Simulation summary

| Crystal | Space group | Case | Functional | Remark | Result | observed |
|---|---|---|---|---|---|---|
| YZrAs (100) surface | P4/nmm | film thickness 10.2 Å | DFT-PBEsol | - | electronic density of states near the Fermi level (within about 0.2 eV) 1.094 states/eV per atom | - |
| ZrTi$_{3}$Se$_{8}$ | P$\bar{3}$m1 | - | OFR2 | - | computed band-gap energy 0.00 eV | - |
| Cd2AlBiO6 | R3 | neutral Bi vacancy, 40-atom cell | DFT (r2SCAN) | - | M$_{tot}$ per cell 5 Bohr magnetons; largest local spin magnetic moment μ$_{spin}$ 0.675 Bohr magnetons | - |
| wurtzite AlAs | P63mc | - | hybrid DFT (HSE06) | - | volume 22.9 Å³ per atom | AlAs (F-43m): volume = 22.67 Å³/atom (diffraction) |
| A15 V3Ir | Pm-3n | Zn substituting for Ir, 1 in 8 | hybrid DFT (HSE06) | - | electronic density of states near the Fermi level (within about 0.4 eV) 0.521 states/eV per atom | - |
| KAsSe$_{2}$ | Cc | S substituting for Se (site 2 of 4), 1/16 substitution | mBEEF | doubtful: it includes the strain energy of another functional's geometry | substitutional energy -0.13 eV | - |
| InSnI$_{3}$ | R$\bar{3}$ | neutral Sn monovacancy, 30-atom simulation cell, with respect to the elemental phases | hybrid DFT (HSE06) | doubtful: it includes the strain energy of another functional's geometry | defect formation energy 0.58 eV | - |
| reidite (ZrSiO4) | I41/a | Br substituting for O, 1 in 16 | DFT (r2SCAN) | - | M$_{tot}$ per cell 1 Bohr magnetons; largest local spin magnetic moment μ$_{spin}$ 0.395 Bohr magnetons | - |
| platinum silicide | - | (110) film, ~8 Å thick, outermost Si replaced by Al | DFT-PBEsol | - | mean nearest-neighbour distance 2.361 angstrom; distance between the outermost atomic planes 6.792 angstrom; substituent–host NN distance in the slab 2.377 angstrom | - |
| ScZr$_{2}$Au$_{6}$ | C2/m | neutral Zr antisite on the Au site (next to 5 Au, 1 Sc and 4 Zr), 27-atom host supercell | vdW-DF-C09 | - | electronic density of states near the Fermi level (within about 0.4 eV) 0.575 states/eV per atom | - |
| Al4AsSb3 | I-42m | neutral Sb vacancy (site 2 of 3), 32-atom cell | DFT (LDA) | - | computed occupied-unoccupied gap 0.000 eV | - |
| Ni$_{7}$Ag$_{2}$ | P$\bar{3}$1m | neutral Ni monovacancy (next to 6 Ag and 6 Ni), nickel-rich, 27 atoms/cell | DFT-PBEsol | - | defect formation energy 0.64 eV | - |
| La$_{6}$PS$_{5}$ (010) surface | C2/m | film thickness 12.4 Å | DFT-PBEsol | - | work function 2.28 eV | - |
| Nb$_{2}$B$_{3}$ (001) surface | Cmcm | film thickness 4.7 Å | optPBE-vdW | doubtful | electronic density of states near the Fermi level (within about 0.2 eV) 0.448 states/eV per atom | - |
| ScInN2 | P3m1 | (11-20) surface, 3.6 Å film | DFT (r2SCAN) | - | ionisation energy 4.62 eV | - |
| CrIr2Zn | P4/mmm | neutral Cr vacancy, 32-atom cell, from the pure elements | hybrid DFT (HSE06) | doubtful: it includes the strain energy of another functional's geometry | defect formation energy 1.98 eV | - |